LuNi4B (space group P6/mmm) by r2SCAN meta-GGA -> bulk modulus B0 184 GPa
HgCd(CN)4 (space group P-43m) by r2SCAN meta-GGA -> bulk modulus B0 37 GPa
CeCr2Si2C (space group P4/mmm, #123) by DFT (PBE) -> bulk modulus B0 170 GPa
cadmium metavanadate (space group Cmce, #64) by r2SCAN+rVV10 -> bulk modulus B0 42 GPa
potassium yttrium carbonate (space group R-3, #148) by r2SCAN+rVV10 -> bulk modulus B0 49 GPa
Ni4B3 (space group C2/c, #15) by DFT (PBE) -> bulk modulus B0 219 GPa
holmium tetraboride (space group P4/mbm, #127) by DFT (PBE) -> bulk modulus B0 181 GPa [measured: bulk modulus = 195 GPa (powder, high-pressure X-ray diffraction)]
titanite-type CaSi2O5 (space group C2/c, #15) by DFT (PBE) -> bulk modulus B0 161 GPa [measured: bulk modulus = 178.2 GPa (single crystal, single-crystal X-ray diffraction to 5.9 GPa)]
chromium gallium carbide MAX phase, spin-unpolarized by r2SCAN meta-GGA -> bulk modulus B0 205 GPa [measured: Cr2GaC (MAX phase, P63/mmc): bulk modulus = 188 GPa]
alpha-potassium tetrabromozincate by r2SCAN+rVV10 -> bulk modulus B0 14 GPa
Ti2Ga3 (space group P4/m, #83) by r2SCAN meta-GGA -> bulk modulus B0 119 GPa
Eu3Pt3Si2P (space group P-62m, #189) by r2SCAN+rVV10 -> bulk modulus B0 97 GPa
Ba4Nb2WO12 (space group R3m) by r2SCAN meta-GGA -> bulk modulus B0 118 GPa
ScHfAsTe (space group R3m, #160) by r2SCAN meta-GGA -> bulk modulus B0 97 GPa
Ti2Nb3 (space group I4/mmm) by DFT (PBE) -> bulk modulus B0 139 GPa
Li6Cd3As4 (space group Pmm2, #25) by r2SCAN meta-GGA -> bulk modulus B0 48 GPa
NbCo2Zn (space group Fm-3m, #225) by r2SCAN meta-GGA -> bulk modulus B0 179 GPa
VReRuP (space group I-4, #82) by r2SCAN meta-GGA -> bulk modulus B0 283 GPa
Gd2Ru6BC (space group Fm-3m) by r2SCAN meta-GGA -> bulk modulus B0 213 GPa
B2 YIn by r2SCAN meta-GGA -> bulk modulus B0 62 GPa
selenium dioxide (space group Cccm, #66) by r2SCAN+rVV10 -> bulk modulus B0 20 GPa
nickel monoboride (space group P63/mmc, #194) by DFT (PBE) -> bulk modulus B0 237 GPa
Ba2CeF8 (space group I4/mmm, #139) by r2SCAN meta-GGA -> bulk modulus B0 47 GPa
TiAsSe (space group P4/nmm, #129) by r2SCAN+rVV10 -> bulk modulus B0 109 GPa
Th3CoIr2Ga3 (space group P-62m, #189), spin-unpolarized by r2SCAN meta-GGA -> bulk modulus B0 133 GPa
LaAu2 (space group P6/mmm, #191) by DFT (PBE) -> bulk modulus B0 76 GPa
Re3O8 (space group P2/m, #10), spin-unpolarized by DFT (PBE) -> bulk modulus B0 223 GPa
Ba2PBr (space group R-3m, #166) by r2SCAN meta-GGA -> bulk modulus B0 29 GPa
TlHgF2 (space group C2/m) by r2SCAN+rVV10 -> bulk modulus B0 39 GPa
SrZn2Sb2 (space group P-3m1, #164) by r2SCAN+rVV10 -> bulk modulus B0 50 GPa
LaAsTe (space group Pnma, #62) by r2SCAN meta-GGA -> bulk modulus B0 60 GPa
C15 TmPt2 by DFT (PBE) -> bulk modulus B0 169 GPa